Crystal & Space group & Case & experimental value & Functional & Remark & Result \\
\hline
cesium gold telluride CsAuTe & #63 & - & - & HSE & - & theoretical direct gap Eg,dir 2.704 eV \\
AgBiF4 & I41/amd & - & - & HSE12s & - & theoretical direct gap Eg,dir 5.471 eV \\
scandium indium gallium nitride ScIn3GaN5 & #160 & - & - & DD-r2SCANH & - & theoretical direct gap Eg,dir 1.595 eV \\
Mg2SSe & #122 & -1% biaxial strain in the (001) plane & - & PBE0 & - & theoretical direct gap Eg,dir 4.702 eV \\
GaAlIn2PAs3 & #8 & - & - & HSE & - & theoretical direct gap Eg,dir 1.287 eV \\
LiBSe2 & #122 & - & - & r²SCAN & - & theoretical direct gap Eg,dir 2.425 eV \\
Al4PAs2Sb & #111 & - & - & vdW-DF3-opt2 & - & theoretical direct gap Eg,dir 0.648 eV \\
Cd3MgSeTe3 & #156 & - & - & HSEsol & - & theoretical direct gap Eg,dir 1.366 eV; mh* (harmonic average over directions) 0.309 m_0; shear modulus (VRH average) 14.43 GPa; Young's modulus (Voigt–Reuss–Hill average) 39.08 GPa; C11 65.00 GPa; C12 36.61 GPa \\
bismuth sulfide BiS2 & #2 & on the lattice of BiSe2 & - & HSE06+D3(BJ) & - & theoretical direct gap Eg,dir 1.472 eV \\
cadmium chloride CdCl2 & #156 & - & CdCl2 (R-3m): band gap = 6.4 eV (single crystal, near-normal-incidence reflectance) & optB86b-vdW & - & theoretical direct gap Eg,dir 3.540 eV \\
cesium cadmium zinc fluoride Cs2CdZnF6 & #225 & - & - & DD-RSH-CAM & - & theoretical direct gap Eg,dir 9.388 eV \\
tin mercury sulfide SnHgS2 & #156 & - & - & N12-SX & - & theoretical direct gap Eg,dir 1.285 eV \\
In5P2As2Sb & R3m & - & - & HISS & - & theoretical direct gap Eg,dir 0.308 eV; mh* (harmonic average over directions) 0.148 m_0 \\
cesium gold arsenide Cs2AuAs & #63 & -1.5% biaxial strain in the (001) plane & - & DD-RSH-CAM & - & theoretical direct gap Eg,dir 1.967 eV \\
calcium magnesium telluride CaMg2Te3 & #71 & - & - & evGW0@r2SCAN & doubtful: differences from other cells or methods may come from unequal k-meshes, smearings or other settings & theoretical direct gap Eg,dir 2.731 eV \\
calcium scandium oxide Ca4Sc6O13 & #217 & - & - & DFT-LDA & - & theoretical direct gap Eg,dir 3.617 eV \\
cadmium mercury zinc sulfide CdHgZn2S4 & #8 & -1.5% uniaxial strain along [010] & - & r²SCAN & - & theoretical direct gap Eg,dir 1.332 eV \\
Ba2H3I & #164 & - & - & HSE & - & theoretical direct gap Eg,dir 3.554 eV \\
K3Cs5S2Se2 & #8 & -2.4% uniaxial strain along [100] & - & DD-RSH-CAM & - & theoretical direct gap Eg,dir 4.093 eV \\
CuGePS & #160 & - & - & HSE & - & theoretical direct gap Eg,dir 0.649 eV \\
CuBa2O2F & #166 & +1% biaxial strain in the (0001) plane & - & GGA-PBEsol & - & theoretical direct gap Eg,dir 2.190 eV \\
AlGa2P2Sb & #156 & at 1.5 GPa & - & HSE & - & theoretical direct gap Eg,dir 0.606 eV \\
AlIn3As3Sb & #25 & at 1 GPa & - & HSE & - & theoretical direct gap Eg,dir 0.602 eV \\
Al4P3As & #115 & -1% biaxial strain in the (001) plane & - & HSE & - & theoretical direct gap Eg,dir 2.214 eV; strain energy per atom 1.846 meV per atom; average in-plane stress (tensile positive) -1.392 GPa \\
aluminum silicide Al6Si5 & #167 & - & - & HSE & - & theoretical direct gap Eg,dir 1.385 eV; mh* (harmonic average over directions) 0.347 m_0 \\
potassium sodium vanadium oxide KNa2VO4 & #121 & - & - & DD-PBE0 & - & theoretical direct gap Eg,dir 7.710 eV \\
lead magnesium tin selenide Pb2MgSnSe4 & #10 & +1.5% uniaxial strain along [010] & - & HSE & - & theoretical direct gap Eg,dir 0.229 eV \\
Al2CO & #166 & +2% biaxial strain in the (11-20) plane & - & HSE & - & theoretical direct gap Eg,dir 1.470 eV; strain energy per atom 10.40 meV per atom; average in-plane stress (tensile positive) 8.119 GPa \\
Hg2Cd3STe4 & #44 & - & - & PBEsol0 & - & theoretical direct gap Eg,dir 1.143 eV \\
MgZnSe2 & R3m & - & - & SOGGA11-X & - & theoretical direct gap Eg,dir 4.572 eV \\
indium aluminum nitride InAlN2 & #160 & +0.8% biaxial strain in the (10-10) plane & Al0.5In0.5N (alloy, wurtzite, P63mc): optical gap = 2.56 eV (film, sputtered on sapphire, degenerate n-type 10^20-10^21 cm-3, Burstein-Moss shifted) & r²SCAN & - & theoretical direct gap Eg,dir 1.145 eV \\
thallium gallium aluminum phosphide TlGa3Al2P6 & #156 & - & - & HSE & - & theoretical direct gap Eg,dir 1.339 eV \\